DFT results

- LaAuPdIn in No. 160: PBEsol formation energy from the elements -0.71 eV per atom
- TiAl3-type VPd3: PBEsol lowest Γ-point phonon frequency excluding acoustic modes (imaginary reported as negative) 151.0 cm⁻¹
- ordered Cd0.6Hg0.4Se in No. 160, under biaxial strain of -0.5% in the (10-10) plane: r²SCAN average volume per atom 29.0 Å^3/atom
- LaHBrI in No. 160, pressure: 2 GPa: MS1 calculated minimum direct energy gap 3.794 eV
- TaRhAgCu in F-43m: HISS calculated band gap E_g 0.00 eV
- AgInSn2 in No. 123, strained +6.75% in shear between [100] and [001]: HISS lowest Γ-point phonon frequency excluding acoustic modes (imaginary reported as negative) 18.82 cm⁻¹
- Ba2AuSi in R3m: PET-OMAD-S (machine-learned potential) formation energy from the elements -0.55 eV per atom
- ordered Sn0.375Si0.625 in No. 121: PBEsol lowest Γ-point phonon frequency excluding acoustic modes (imaginary reported as negative) 71.46 cm⁻¹
- SrPtAuZn in R3m: MACE-MPA-0 (machine-learned potential) Hill shear modulus 26.48 GPa, Hill Young's modulus E_H 69.57 GPa, elastic tensor component C11 115.2 GPa, elastic tensor component C12 54.72 GPa, elastic tensor component C13 36.27 GPa, elastic tensor component C33 86.15 GPa
- PbZn4SSe4 in No. 160, cell parameters taken from CdZn4SSe4: r²SCAN mean nearest-neighbor separation 2.423 Å, mean Pb-site bond distance (CN = 4) 2.849 Å
- NbPt in Pmma: r²SCAN+rVV10 DOS within ~0.2 eV of E_F 0.810 states/eV per atom, avg. Fermi velocity v_F 4.377 10⁵ m/s, ħω_p (directional average) 5.847 eV, ρ_0λ averaged over transport directions 8.544 10⁻¹⁶ Ω m²
- InRh2Si in No. 123: MACE-MPA-0 (machine-learned potential) elastic tensor component C44 44.81 GPa, Poisson's ratio (Voigt–Reuss–Hill average) 0.331, longitudinal sound speed in the polycrystalline material 5.064 km s⁻¹, transverse wave speed c_T in a polycrystalline solid 2.546 km s⁻¹, Θ_D (elastic) 345.3 K
- Si-III: B1WC average volume per atom 17.9 Å^3/atom [measured: volume 18.26 Å³/atom (diffraction)]
- TaRhCo in No. 194, under biaxial strain of -1.5% in the (0001) plane: HSE06 lowest Γ-point phonon frequency excluding acoustic modes (imaginary reported as negative) 73.40 cm⁻¹
- MgCu4P2 in No. 136, under biaxial strain of -1.6% in the (001) plane: PBEsol lowest Γ-point phonon frequency excluding acoustic modes (imaginary reported as negative) 87.38 cm⁻¹
- PdNiSn4 in P4/mmm, at 4 GPa: PBEsol DOS within ~0.2 eV of E_F 0.416 states/eV per atom
- Mg4Ga4P3N in No. 107: HSE06 formation energy from the elements -0.32 eV per atom
- PtNiCuAl3 in P3m1, +2.4% uniaxial strain along [1-100], other dimensions held: PBEsol DOS within ~0.2 eV of E_F 0.252 states/eV per atom, ħω_p (directional average) 5.897 eV, ρ_0λ averaged over transport directions 12.48 10⁻¹⁶ Ω m², uniaxial stress (tension positive) 5.918 GPa
- TiRh7 in No. 225: GFN1-xTB (tight binding) (remark: without LO-TO splitting) top zone-centre optical mode 226 cm⁻¹
- ordered Sn0.125Ge0.75Si0.125 in No. 82: LDA (remark: without LO-TO splitting) top zone-centre optical mode 376 cm⁻¹
- Hf2CS in R3m: SCAN (remark: doubtful: the average over energy may be far from the value at the Fermi level itself, and can even change the other way) DOS within ~0.2 eV of E_F 0.099 states/eV per atom
- Rh2CuIn3 in Cmmm: PBEsol average volume per atom 16.3 Å^3/atom
- Cs2PdF6 in No. 164, pressure: 5 GPa: r²SCAN (remark: without LO-TO splitting) top zone-centre optical mode 597 cm⁻¹
- ZnHgTe2 in P3m1, +3% biaxial strain in the (11-20) plane: HSE06 calculated minimum direct energy gap 0.388 eV, energy difference ΔE with respect to the unstrained lattice 13.54 meV per atom, avg. in-plane stress (+ = tension) 2.373 GPa
- Ba4Pt2ZnCuSb4 in No. 44: r²SCAN DOS within ~0.4 eV of E_F 0.212 states/eV per atom
- Pb7Sn3 in C2/m: r²SCAN (remark: without LO-TO splitting) top zone-centre optical mode 74 cm⁻¹
- Mg4IrCu in No. 97: PET-OMat-S (machine-learned potential) (remark: without LO-TO splitting) top zone-centre optical mode 290 cm⁻¹
- MgZn5Se6 in No. 156: PBEsol formation energy from the elements -0.75 eV per atom
- Ta2WMo in P4mm: HSE06 lowest Γ-point phonon frequency excluding acoustic modes (imaginary reported as negative) 121.8 cm⁻¹
- Ti2FeIr2PdAl2 in No. 115, under biaxial strain of +1% in the (001) plane: AM05 DOS within ~0.2 eV of E_F 0.539 states/eV per atom, degree of spin polarisation around E_F 40.26 %, max. atomic spin moment m_s 0.750 μ_B
- Ba2ZnSeO6 in No. 225, under biaxial strain of -1.2% in the (001) plane: HSE06 calculated band gap E_g 1.43 eV
- Be3Zn3S5Se in No. 156, under biaxial strain of -2% in the (0001) plane: r²SCAN average volume per atom 17.0 Å^3/atom